Sb2OS2 (P-1): calculated and measured properties

Density. Calculations give 5.2 g/cm³ with HSE06+D3. In the lab it is 4.68 g/cm³ (kermesite), 4.6 g/cm³ (kermesite) and 4.7 g/cm³ (kermesite).

Volume. Calculations give 20.66 Å³/atom with HSE06+D3. In the lab it is 22.01 Å³/atom (diffraction) and 21.36 Å³/atom (diffraction).